Simulation summary

Crystal & Symmetry & System & Functional & Remark & Result & experimental value \\
\hline
La2O2Se & P-3m1, no. 164 & at 0.5 GPa & PET-OMat-S (machine-learned potential) & - & mean atomic volume 20.8 Å^3/atom & La2O2Se (P-3m1) at ambient pressure: volume 20.44 Å³/atom (diffraction) \\
zinc-blende MnTe & - & - & PET-OMat-S (machine-learned potential) & - & mean atomic volume 32.5 Å^3/atom & MnTe (P63/mmc): volume 25.20 Å³/atom (diffraction) \\
NbPd2Pt & I4/mmm, no. 139 & - & PBEsol+DMFT & - & maximum dynamically screened moment of a d shell in the paramagnetic state 0.143 μ_B; max. instantaneous d moment 1.736 μ_B; quasiparticle mass enhancement 1/Z 1.114 & - \\
K2AlTlTe4 & I-42m & - & BEEF-vdW & - & incompressibility 17 GPa & - \\
RhIr2Al3 & P4/mmm, no. 123 & - & M06-SX & - & density of states within about 0.2 eV of the Fermi energy 0.111 states/eV per atom & - \\
Y2Ag3 & I4/mmm, no. 139 & - & rev-vdW-DF2 & - & mean atomic volume 22.0 Å^3/atom & - \\
TiZn2Sn & P4/mmm, no. 123 & - & hybrid DFT (HSE06) & - & calculated E_g 0.00 eV & - \\
ZrS2 & R-3m, no. 166 & - & rev-vdW-DF2 & without LO-TO splitting & highest phonon wavenumber at q = 0 (without LO–TO splitting) 316 1/cm & ZrS2 (1T trigonal (phase I), P-3m1): highest zone-centre phonon 332.7 cm⁻¹ (powder, Raman scattering) \\
SnSi4C5 & R3m, no. 160 & - & DFT (r2SCAN) & - & lowest optical phonon frequency at Γ (imaginary shown as negative) 105.0 1/cm; phonon thermal conductivity κ_ph in the plane normal to c at 300 K 174.4 W/mK & - \\
SnSiO4 & Cmmm & - & DFT (PBEsol) & - & E_form -2.13 eV per atom & - \\
Zr2Ni2Sn & Cmmm, no. 65 & - & r²SCAN-L & - & E_form -0.53 eV per atom & - \\
LaPd2Ag3 & P6/mmm, no. 191 & - & DFT (r2SCAN) & - & ρ 9.413 g/cm³; average nearest-neighbor distance ⟨d_NN⟩ 2.821 Å; unit-cell edge length a 5.457 Å; c 4.621 Å; mean distance between the palladium site and the 12 closest atoms 2.973 Å & - \\